Formula  Space group  System  lab value  Functional  Result
AlB2-type tantalum diboride  -  (0001) plane strained biaxially by -0.75%  -  GGA-PBEsol  wavenumber of the lowest-lying optical phonon at the Brillouin zone centre (negative if imaginary) 418.4 cm^-1
cubic La3YTi4O12  Im-3m  -  -  PET-OMat-S (machine-learned potential)  wavenumber of the lowest-lying optical phonon at the Brillouin zone centre (negative if imaginary) -188.8 cm^-1
tetragonal Sr2SnTiO6  I4/m  (100) in-plane biaxial strain of -1.5%, no out-of-plane cell relaxation  -  GGA-PBEsol  wavenumber of the lowest-lying optical phonon at the Brillouin zone centre (negative if imaginary) -66.40 cm^-1; mean high-frequency relative permittivity 4.929; polarization-averaged long-wavelength refractive index 2.220
cubic Cs2CuYBr6  Fm-3m  -  -  GGA-PBEsol  wavenumber of the lowest-lying optical phonon at the Brillouin zone centre (negative if imaginary) 21.37 cm^-1
tetragonal GaInN2  P-4m2  under 1.5 GPa  -  GFN1-xTB (tight binding)  wavenumber of the lowest-lying optical phonon at the Brillouin zone centre (negative if imaginary) 102.2 cm^-1
wurtzite aluminum antimonide  -  (0001) plane strained biaxially by -1.2%  -  GGA-PBE  wavenumber of the lowest-lying optical phonon at the Brillouin zone centre (negative if imaginary) 46.82 cm^-1
beta-silicon nitride  -  initial structure: P63  electronic permittivity = 4  GGA-PBEsol  wavenumber of the lowest-lying optical phonon at the Brillouin zone centre (negative if imaginary) 174.0 cm^-1; mean high-frequency relative permittivity 4.311
tetragonal LaBi2O4Cl  P4/mmm  +2.25% shear deformation between [110] and [001]  -  PBEsol+D3(BJ)  wavenumber of the lowest-lying optical phonon at the Brillouin zone centre (negative if imaginary) 54.97 cm^-1
GeBiSbS4  -  sheet  -  SevenNet-0 (machine-learned potential)  wavenumber of the lowest-lying optical phonon at the Brillouin zone centre (negative if imaginary) 18.38 cm^-1
tetragonal Li2MnCoP2  P-4m2  (001) plane strained biaxially by +1%  -  GGA-PBE  wavenumber of the lowest-lying optical phonon at the Brillouin zone centre (negative if imaginary) 227.0 cm^-1
BeZnSe2  P3m1  -  -  GGA-PBE  wavenumber of the lowest-lying optical phonon at the Brillouin zone centre (negative if imaginary) 71.41 cm^-1; mean high-frequency relative permittivity 6.487
HfPtS4  P2/m  -1.5% uniaxial strain along [001]  -  MACE-MPA-0+D3(BJ) (machine-learned potential)  wavenumber of the lowest-lying optical phonon at the Brillouin zone centre (negative if imaginary) 26.73 cm^-1